{"formula": "HfZrAsP", "sg": "P-6m2", "case": "Cl substituting for P, 1 in 8", "xc": "MACE-MPA-0 (machine-learned potential)", "substitution energy E_sub [eV]": 1.95}
{"formula": "La12In3Al", "sg": "P4/mmm", "case": "neutral lanthanum monovacancy (V_La) (site 5 of 5), 32-atom cell", "xc": "PBEsol", "D(E) averaged from about 0.4 eV below to about 0.4 eV above EF [states/eV per atom]": 1.237}
{"formula": "SnGe7C2", "sg": "I-4m2", "case": "(100) surface plane, 7.4 Å film", "xc": "HSE06", "work function [eV]": 4.64}
{"formula": "In5Ga3Te4Se4", "sg": "Cm", "xc": "mBEEF", "calculated direct band gap [eV]": 0.607}
{"formula": "In3Al2P2As3", "sg": "Imm2", "xc": "r2SCAN", "atomic volume [Å3/atom]": 25.0}
{"formula": "La2Ni2GeSi", "sg": "P4mm", "case": "copper-for-silicon substitution (Cu_Si), 1 in 4", "xc": "HSE06", "D(E) averaged from about 0.4 eV below to about 0.4 eV above EF [states/eV per atom]": 0.525}
{"formula": "T′-La-438", "case": "platinum-for-nickel substitution (Pt_Ni) (site 1 of 2), 1 in 6", "xc": "PBEsol", "remark": "doubtful: the cells may be in different spin or electronic states, so their differences needn't come from the stated change", "D(E) averaged from about 0.4 eV below to about 0.4 eV above EF [states/eV per atom]": 0.266, "spin polarisation in the vicinity of the Fermi level [%]": -14.47, "cell spin magnetic moment [Bohr magnetons]": 1.556, "largest atomic spin magnetic moment [Bohr magnetons]": 0.786}
{"formula": "Ag2Ga2Se3Po", "sg": "C2", "case": "neutral Po vacancy, 32-atom cell, from the pure elements", "xc": "HSE06", "formation enthalpy [eV]": 1.64}
{"formula": "ScSbTe", "sg": "I4/mmm", "case": "bromine-for-tellurium substitution (Br_Te), 1 in 10", "xc": "HSE06", "remark": "doubtful", "substitution energy E_sub [eV]": -0.58}
{"formula": "Sc2Se3", "sg": "P21/m", "case": "(010) surface, 5.7 Å film", "xc": "r2SCAN", "electron affinity χ [eV]": 4.20}
{"formula": "Pb2AsI", "sg": "R3m", "xc": "r2SCAN+SOC", "D(E) averaged from about 0.4 eV below to about 0.4 eV above EF [states/eV per atom]": 0.112}
{"formula": "Ga2Se2Te", "sg": "I4_1md", "case": "bismuth-for-tellurium substitution (Bi_Te), 1 in 6", "xc": "LDA", "cell spin magnetic moment [Bohr magnetons]": 1.001, "largest atomic spin magnetic moment [Bohr magnetons]": 0.478}
{"formula": "LiAuS2", "sg": "C2/m", "case": "(100) surface plane, 10.1 Å film", "xc": "r2SCAN", "electron affinity χ [eV]": 5.41}
{"formula": "VTeSe4", "case": "antimony-for-selenium substitution (Sb_Se) (site 2 of 2) in a sheet, 1 in 24", "xc": "PBEsol", "work function [eV]": 4.98}
{"formula": "MnCo5Al4", "sg": "P4/mmm", "xc": "vdW-DF2", "D(E) averaged from about 0.4 eV below to about 0.4 eV above EF [states/eV per atom]": 0.547, "spin polarisation in the vicinity of the Fermi level [%]": 39.90, "largest atomic spin magnetic moment [Bohr magnetons]": 2.800}
{"formula": "ScRh6As4", "sg": "P-6m2", "case": "neutral rhodium monovacancy (V_Rh) (11-fold site), 33-atom cell", "xc": "optPBE-vdW", "D(E) averaged from about 0.4 eV below to about 0.4 eV above EF [states/eV per atom]": 0.530}
{"formula": "Sr3Cu2O5", "sg": "Immm", "case": "(010) surface plane, 7.8 Å film", "xc": "r2SCAN", "electron affinity χ [eV]": 3.55}
{"formula": "Y6C2NTe3", "sg": "C2/m", "case": "(010) surface plane, 5.6 Å film", "xc": "r2SCAN", "D(E) averaged from about 0.2 eV below to about 0.2 eV above EF [states/eV per atom]": 0.514}
{"formula": "Nb2SC MAX phase", "case": "(11-20) surface plane, 6.5 Å film", "xc": "AM05", "remark": "doubtful: it includes the strain energy of another functional's geometry", "E_surf [J m⁻²]": 2.23}
{"formula": "Sc4ZrN4", "sg": "I4/m", "case": "bismuth-for-scandium substitution (Bi_Sc), 1 in 16", "xc": "HSEsol+SOC", "D(E) averaged from about 0.4 eV below to about 0.4 eV above EF [states/eV per atom]": 0.284}
{"formula": "LaYSc6", "sg": "P-6m2", "xc": "r2SCAN+rVV10", "formation enthalpy [eV per atom]": 0.04}
{"formula": "V3WMo4", "sg": "P4/mmm", "case": "neutral tungsten monovacancy (v_W), 32-atom cell", "xc": "PBEsol", "D(E) averaged from about 0.4 eV below to about 0.4 eV above EF [states/eV per atom]": 0.777}
{"formula": "orthorhombic tricopper germanide", "xc": "r2SCAN", "unit cell dimension a [Å]": 4.177, "unit cell dimension b [Å]": 5.243, "lattice parameter c [Å]": 4.522, "calculated density [g cm⁻³]": 8.830, "average nearest-neighbour interatomic distance [Å]": 2.569, "shortest nearest-neighbor distance [Å]": 2.561, "expt.": "a = 4.2 Å (on the paper's own axes)"}
{"formula": "In5Sn3", "sg": "P4/mmm", "xc": "PET-OMat-S (machine-learned potential)", "remark": "doubtful: it relaxed to a cell whose proportions differ from the given one's by over 8%", "elastic constant C11 [GPa]": 51.46, "elastic constant C12 [GPa]": 33.77, "elastic constant C13 [GPa]": 35.77, "elastic constant C33 [GPa]": 43.16, "elastic constant C44 [GPa]": 7.13}